Simulation summary

## zircon-type HfSiO4, uniaxially strained by +1.5% along [001]
HSE06 results
cell parameter a: 6.561 angstrom
unit-cell parameter c: 6.049 angstrom
D_calc: 6.902 g/cm^3
avg. NN distance rNN: 1.708 angstrom
smallest first-neighbour distance of silicon: 1.626 angstrom
maximum first-shell Si–neighbour separation r_max: 1.626 angstrom
experimental value: unstrained HfSiO4 (hafnon (zircon type), I41/amd): density 6.97 g/cm³; unstrained HfSiO4 (hafnon, zircon type, I41/amd): a = 6.58, c = 5.98 Å (X-ray diffraction)

## trigonal scandium oxide Sc6O (No. 162)
r2SCAN results
cell parameter a: 5.703 angstrom
unit-cell parameter c: 5.218 angstrom
D_calc: 3.228 g/cm^3
avg. NN distance rNN: 2.241 angstrom
smallest first-neighbour distance of scandium: 2.241 angstrom
maximum first-shell Sc–neighbour separation r_max: 2.241 angstrom

## trigonal GaSiO3 (No. 162)
r2SCAN results
cell parameter a: 4.656 angstrom
unit-cell parameter c: 6.082 angstrom
D_calc: 4.241 g/cm^3
avg. NN distance rNN: 1.802 angstrom

## orthorhombic Pt-Pd compound PtPd2 (No. 63), uniaxially strained by -3% along [001]
r2SCAN results
cell parameter a: 3.993 angstrom
cell parameter along the b axis: 11.94 angstrom
unit-cell parameter c: 3.771 angstrom
D_calc: 15.07 g/cm^3
avg. NN distance rNN: 2.732 angstrom
smallest first-neighbour distance of platinum: 2.719 angstrom

## trigonal magnesium cadmium sulfide MgCd3S4 (No. 156), uniaxially strained by +3% along [0001]
r2SCAN results
cell parameter a: 4.090 angstrom
unit-cell parameter c: 13.80 angstrom
D_calc: 4.069 g/cm^3
avg. NN distance rNN: 2.520 angstrom
smallest first-neighbour distance of magnesium: 2.478 angstrom
maximum first-shell Mg–neighbour separation r_max: 2.488 angstrom

## L10 IrMn, uniaxially strained by +0.75% along [001]
r2SCAN results
cell parameter a: 2.755 angstrom
unit-cell parameter c: 3.609 angstrom
D_calc: 14.99 g/cm^3
avg. NN distance rNN: 2.655 angstrom
smallest first-neighbour distance of manganese: 2.655 angstrom
maximum first-shell Mn–neighbour separation r_max: 2.755 angstrom
experimental value: unstrained IrMn (P4/mmm): a = 2.726, c = 3.643 Å (diffraction)

## tetragonal lead cadmium selenide Pb6CdSe7 (No. 139), under biaxial strain of +0.5% in the (110) plane
HSE06 results
cell parameter a: 4.351 angstrom
unit-cell parameter c: 42.80 angstrom
D_calc: 7.822 g/cm^3
avg. NN distance rNN: 2.921 angstrom
smallest first-neighbour distance of cadmium: 2.760 angstrom
maximum first-shell Cd–neighbour separation r_max: 3.086 angstrom

## tetragonal Ga2AlP2As (No. 119), under biaxial strain of -2.25% in the (001) plane
r2SCAN results
cell parameter a: 3.824 angstrom
unit-cell parameter c: 16.89 angstrom
D_calc: 4.078 g/cm^3
avg. NN distance rNN: 2.365 angstrom
smallest first-neighbour distance of gallium: 2.356 angstrom
maximum first-shell Ga–neighbour separation r_max: 2.411 angstrom

## trigonal Co-Ni-Cu-Al compound CoNiCuAl2 (No. 156)
r2SCAN results
cell parameter a: 3.926 angstrom
unit-cell parameter c: 4.852 angstrom
D_calc: 6.028 g/cm^3
avg. NN distance rNN: 2.378 angstrom
smallest first-neighbour distance of nickel: 2.321 angstrom
maximum first-shell Ni–neighbour separation r_max: 2.621 angstrom

## monoclinic ZnN2F2 (No. 12), at 1 gigapascals
rVV10 results
cell parameter a: 5.557 angstrom
cell parameter along the b axis: 3.208 angstrom
D_calc: 3.219 g/cm^3
avg. NN distance rNN: 1.693 angstrom
smallest first-neighbour distance of fluorine: 2.085 angstrom
maximum first-shell F–neighbour separation r_max: 2.086 angstrom

## triclinic ScBi2SbS6 (No. 1), uniaxially strained by +1.2% along [001]
r2SCAN results
cell parameter a: 8.069 angstrom
cell parameter along the b axis: 8.100 angstrom
unit-cell parameter c: 8.250 angstrom
D_calc: 4.849 g/cm^3
avg. NN distance rNN: 2.551 angstrom
smallest first-neighbour distance of sulfur: 2.449 angstrom

## tetragonal SnGe6Si (No. 82), under biaxial strain of +2% in the (001) plane
r2SCAN results
cell parameter a: 5.869 angstrom
unit-cell parameter c: 11.33 angstrom
D_calc: 4.958 g/cm^3
avg. NN distance rNN: 2.481 angstrom
smallest first-neighbour distance of germanium: 2.448 angstrom
maximum first-shell Ge–neighbour separation r_max: 2.632 angstrom

## tetragonal Pd-Fe-Ag compound Pd3FeAg2 (No. 123)
r2SCAN results
cell parameter a: 2.902 angstrom
unit-cell parameter c: 10.96 angstrom
D_calc: 10.62 g/cm^3
avg. NN distance rNN: 2.697 angstrom
average distance from Fe to its 12 nearest neighbors: 2.694 angstrom

## NiAs-type AlAs, uniaxially strained by -1% along [0001]
r2SCAN results
cell parameter a: 3.770 angstrom
unit-cell parameter c: 5.843 angstrom
D_calc: 4.705 g/cm^3
avg. NN distance rNN: 2.621 angstrom
smallest first-neighbour distance of aluminum: 2.621 angstrom
maximum first-shell Al–neighbour separation r_max: 2.621 angstrom
experimental value: unstrained AlAs (zincblende, F-43m): density 3.7 g/cm³ (298 K)

## hexagonal rubidium potassium scandium sulfide RbKSc2S4 (No. 187)
r2SCAN results
cell parameter a: 3.834 angstrom
unit-cell parameter c: 14.86 angstrom
D_calc: 3.008 g/cm^3
avg. NN distance rNN: 2.765 angstrom

## tetragonal Lu-Zn-In compound Lu2ZnIn (No. 123)
r2SCAN results
cell parameter a: 3.533 angstrom
unit-cell parameter c: 7.239 angstrom
D_calc: 9.746 g/cm^3
avg. NN distance rNN: 3.045 angstrom
average distance from Lu to its 14 nearest neighbors: 3.290 angstrom